crystal, space group, system, method, cell volume per atom [Å³ per atom], experimental value
Rb2InGaH4, Pmma, -, DFT-r2SCAN, 21.9, -
LaMo4CN4, P4/mmm, without spin polarization, DFT-r2SCAN, 12.6, -
CsGaO2, Fd-3m, -, DFT-r2SCAN, 18.6, -
FePO4, C2, -, DFT-r2SCAN, 18.5, "FePO4 (P3121): volume = 13.66 Å³/atom (293 K, diffraction)"